cubic red copper oxide in Pn-3m / RPBE+D3 / theoretical band gap: 0.4 eV [measured: band gap 2.1 eV (298 K)]
LiCaP in P-62m, +2% biaxial strain in the (0001) plane / HSE06@PBE / theoretical band gap: 2.4 eV
ScSbSe2Te, atomically thin sheet / MS2 / theoretical band gap: 0.7 eV
LuTaO4 in P-4m2, at 4.5 GPa / GW (G0W0 from PBE) (remark: doubtful: the step to a band edge, which was taken from another method's bands, may not hold here) / theoretical band gap: 2.1 eV
cubic barium metatitanate in Pm-3m / DFT (LDA) / theoretical band gap: 1.8 eV [measured: band gap 3.41 eV (thermal gap from high-temperature equilibrium conductivity (above 600 C), conductivity minimum vs PO2)]
rutile titanium(IV) oxide / DFT (PBE) / theoretical band gap: 1.9 eV [measured: band gap 3.0 eV (rutile, direct)]
tetragonal strontium titanium trioxide in I4/mcm / DFT (PBE) / theoretical band gap: 1.9 eV [measured: band gap 3.25 eV (perovskite, single crystal, 8 K, time-gated photoluminescence)]
rhombohedral Ga3V2As3 in R32 / DFT (PBE) / theoretical band gap: 0.0 eV